Calculated properties

| compound | space group | system | theory | result | experimental value |
|---|---|---|---|---|---|
| hexagonal CsNiCl3 | P63/mmc | +1.2% axial strain in the [0001] direction | MACE-MPA-0+D3(BJ) (machine-learned potential) | cell volume per atom 27.0 Å3/atom | unstrained CsNiCl3 (P63/mmc): volume 25.93 Å³/atom (100 K, diffraction) |
| MoSiC2 | P-4m2 | - | PBEsol | DOS at the Fermi level 0.679 states/eV per atom; avg. Fermi velocity vF 3.972 10⁵ m/s | - |
| wurtzite InSb | - | (0001) in-plane biaxial strain of +1.6% | PBE+D3(BJ) | strain-induced change in total energy 4.896 meV atom⁻¹; average in-plane normal stress (+ tensile, − compressive) 1.361 GPa | - |
| zinc-blende CdTe | - | - | HSE06 | theoretical electronic band gap 1.55 eV | band gap 1.5 eV (sphalerite, at Γ) |
| ZrSiC2 | P63mc | - | r2SCAN | cell volume per atom 13.3 Å3/atom | - |
| tetragonal PbTiN2 | P4/nmm | (100) in-plane biaxial strain of -2.4% | PBEsol | theoretical electronic band gap 0.00 eV | - |
| PdNiSn2 | Pmn21 | - | MACE-MPA-0 (machine-learned potential) | VRH shear modulus G 29.01 GPa; E_VRH 78.11 GPa | - |
| monoclinic PtPd2NiSi4 | Pm | (001) in-plane biaxial strain of +3% | PBEsol | unit-cell edge length a 5.606 angstrom; unit-cell edge length b 3.569 angstrom; lattice constant c 5.753 angstrom; D_calc 8.352 g cm⁻³; average nearest-neighbour interatomic distance 2.379 angstrom; min. Ni–1NN distance 2.346 angstrom | - |
| trigonal GeSi3C3Sn | P3m1 | P = 1.5 GPa | optB86b-vdW | theoretical electronic band gap 0.00 eV | - |
| Mn5CdSe | P4/mmm | - | WC | total magnetic moment per atom 0.00 μB per atom | - |
| hexagonal close-packed Ru | - | - | PET-OMAD-S (machine-learned potential) | cell volume per atom 13.3 Å3/atom | volume 13.57 Å³/atom (diffraction) |
| orthorhombic YScInN3 | Imm2 | - | LDA | theoretical direct gap Eg,dir 1.404 eV | - |